Simulation summary

Calculations on Ga5PdRu4 (P4/mmm) with DFT (r2SCAN) yield an elastic constant C33 of 316.1 GPa, an elastic constant C44 of 94.51 GPa, a Poisson's ratio νH in the Hill approximation of 0.312, an isotropic aggregate VP of 5.599 km s⁻¹, a transverse elastic wave velocity in the polycrystal of 2.925 km s⁻¹ and a Debye temperature ΘD from the average sound velocity of 407.6 K. With vdW-DF, we obtain for SnSiO4 (P321) (remark: doubtful: it includes the strain energy of another functional's geometry) a total energy with respect to the P63-ordered phase of -10.66 meV/atom. Calculations on CdAuKS2 (P2/c) (+1% uniaxial strain along [100], other dimensions held) with vdW-DF yield a hole effective mass (harmonic mean over directions) of 0.985 m0. With MS-B86bl, we obtain for MoZr2Cd (P4/mmm) a V/N of 20.2 A^3/atom. With DFT-PBEsol, we obtain for Nb2La2PbO9 (I4/mmm) (on the lattice of BaLa2Nb2O9) a hole effective mass (harmonic mean over directions) of 1.081 m0. Calculations on Fe2CrSi3 (Cmmm) with MS-B86bl yield a V/N of 13.6 A^3/atom. Calculations on RuPtP (F-43m) (-0.5% biaxial strain in the (110) plane) with DFT (r2SCAN) yield a V/N of 14.4 A^3/atom. Calculations on RhRu9 (P-6m2) with BLYP yield a density of electronic states g(E) within roughly 0.2 eV on either side of the Fermi level of 0.854 states/eV per atom. Calculations on SrCuSCl (P4/nmm) with hybrid DFT (HSE06) yield an E_f of -1.51 eV per atom. With LDA+U, we obtain for fluorite-type AmO2 (remark: doubtful) a wavenumber of the lowest-lying optical phonon at the Brillouin zone centre (negative if imaginary) of 356.7 cm-1. With hybrid DFT (HSE06), we obtain for HfYNO2 (I212121) (at 20 GPa) a longest Y–X distance (X = first-shell neighbor) of 2.319 Å and a relative volume change of -8.251 %. Calculations on RbSbSeTe (R3m) with B3PW91 yield a calculated bandgap of 1.68 eV. With DFT (r2SCAN), we obtain for AuSr2Sb (Fm-3m) a calculated bandgap of 0.84 eV. Calculations on MoWS4 (Amm2) with DD-RSH-CAM yield a calculated bandgap of 1.59 eV. As measured, MoWS4 (alloy, P63/mmc) has a band gap of 1.4 eV (photoluminescence at ambient conditions). With DFT (r2SCAN), we obtain for MoCdN2 (P63mc) (-1.5% uniaxial strain along [0001]) a V/N of 11.9 A^3/atom. With PBEsol+U, we obtain for Co2YGe2 (I4/mmm) a V/N of 15.2 A^3/atom.